When an ultrathin sheet of monoclinic Mo2S3Se (space group Pm, No. 6) (4 monolayers) is calculated with r2SCAN+D3(BJ), the computed lowest direct bandgap is 0.448 eV. We ran HSE06@PBE on an ultrathin sheet of α-OPb (1 ML) and found that its computed lowest direct bandgap is 3.634 eV. Experimentally, bulk OPb (P4/nmm) has a smallest direct gap of 2.84 eV (300 K, optical absorption). We ran PBEsol on the (10-10) surface of NaLi2H3 (space group P-3m1) (10.5 Å film) and found that its computed lowest direct bandgap is 2.527 eV. We ran PBE on orthorhombic InN5Sc4(010) (space group Immm, No. 71) (6.8-Å-thick slab) and found that its computed lowest direct bandgap is 0.833 eV. We ran LDA (VWN) on an ultrathin sheet of CdI2-type Se2Sn (4 monolayers) and found that its computed lowest direct bandgap is 0.743 eV. Experiment gives bulk Se2Sn (CdI2 type, P-3m1) a smallest direct gap of 1.62 eV (single crystal, 300 K, forbidden direct transitions, optical absorption edge). We ran r2SCANh on monoclinic O5TaV (space group P21/m, No. 11) and found that its computed lowest direct bandgap is 2.992 eV. When 2H-GeSi(10-10) (16.9 Å slab, dangling bonds saturated with H) is calculated with HSE06@PBE (remark: doubtful: the k-mesh, or the interpolation on it, may be too coarse), the computed lowest direct bandgap is 1.255 eV. When tetragonal BH4Na(001) (space group P42/nmc, No. 137) (5.8-Å-thick slab) is calculated with PBEsol+D3(BJ), the computed lowest direct bandgap is 5.834 eV.